DFT results

PBEsol predicts that the (010) surface of TiGeSi in C2/c (8.4 Å film) has an E$_{vac}$ − E$_F$ of 4.52 eV.

optB88-vdW predicts that the (111) surface of L12 Pt3Zn in Pm-3m (4.5 Å film) has an E$_{vac}$ − E$_F$ of 5.48 eV.

PBE predicts that the (010) surface of monoclinic B$_2$NAs in No. 12 (3.9 Å film) has an E$_{vac}$ − E$_F$ of 4.84 eV.

PBEsol predicts that a 2D slab of Sn$_2$GeTeSe$_5$ (remark: doubtful) has an E$_{vac}$ − E$_F$ of 5.24 eV.

PBEsol gives the (100) surface of TiMo6 in C2/m (8.9 Å film) an E$_{vac}$ − E$_F$ of 4.13 eV.

PBEsol gives a (010)-oriented slab of niobium tungsten silicide NbWSi$_4$ (about 12 Å thick ({001} on the underlying tetragonal axes)) an E$_{vac}$ − E$_F$ of 4.36 eV.

SCAN predicts that a (110)-oriented slab of magnesium silicide (about 11 Å thick, with Be for the outermost Mg) has an E$_{vac}$ − E$_F$ of 5.00 eV.

PBE gives the (100) surface of TaWN2 in Imm2 (8.8 Å film) an E$_{vac}$ − E$_F$ of 4.45 eV.

PBE gives the (110) surface of rock-salt lutetium monoselenide (5.9 Å film) an E$_{vac}$ − E$_F$ of 2.99 eV.

PBE predicts that the (100) surface of MgW in Cmmm (11.8 Å film) has an E$_{vac}$ − E$_F$ of 3.61 eV.

PBE predicts that the (100) surface of orthorhombic Pd$_2$GeSi in No. 31 (5.2 Å film) has an E$_{vac}$ − E$_F$ of 4.39 eV.

rev-vdW-DF2 gives a (10$\bar{1}$0)-oriented slab of scandium vanadium nitride Sc$_2$VN$_3$ (about 8 Å thick ({211} on the underlying cubic axes), with Lu for the outermost Sc) an E$_{vac}$ − E$_F$ of 3.61 eV.

LDA gives a 2D slab of orthorhombic Ni$_2$PClBr$_2$ in No. 25 (2 layers) (remark: doubtful) an E$_{vac}$ − E$_F$ of 5.75 eV.

PBE predicts that the (010) surface of monoclinic CoFe intermetallic in No. 11 (10.0 Å film) has an E$_{vac}$ − E$_F$ of 4.83 eV.

PBE gives the (100) surface of tetragonal lanthanum nickel tin silicide LaNi$_2$SnSi in No. 107 (6.4 Å film) an E$_{vac}$ − E$_F$ of 3.60 eV.

PBEsol gives the (110) surface of B2 PdAl in Pm-3m (10.9 Å film) an E$_{vac}$ − E$_F$ of 4.90 eV.

PBE gives the (110) surface of ZrTi2N3 in I4/mmm (6.5 Å film) an E$_{vac}$ − E$_F$ of 2.39 eV.

PBEsol predicts that a 2D slab of 1T-platinum diselenide in No. 164 (3 layers) has an E$_{vac}$ − E$_F$ of 4.72 eV.

PBEsol+D3 gives the (101) surface of tetragonal barium copper arsenide BaCu$_2$As$_2$ in No. 139 (11.8 Å film) an E$_{vac}$ − E$_F$ of 4.42 eV.

revPBE gives the (11$\bar{2}$0) surface of hexagonal lanthanum aluminum iodide La$_2$Al$_2$I in No. 194 (8.7 Å film) an E$_{vac}$ − E$_F$ of 2.81 eV.

LDA predicts that the (10-11) surface of Ca2P in R-3m (14.2 Å film) has an E$_{vac}$ − E$_F$ of 2.82 eV.

PBEsol predicts that the (100) surface of Ni2GaSb in Pmn21 (7.3 Å film) has an E$_{vac}$ − E$_F$ of 4.60 eV.

PBEsol gives the (101) surface of tetragonal dicobalt boride in No. 140 (4.8 Å film) an E$_{vac}$ − E$_F$ of 4.89 eV.

LDA gives the (110) surface of Li in Fm-3m (10.7 Å film) an E$_{vac}$ − E$_F$ of 3.06 eV. When Li (Im-3m) is measured, the work function is 2.93 eV.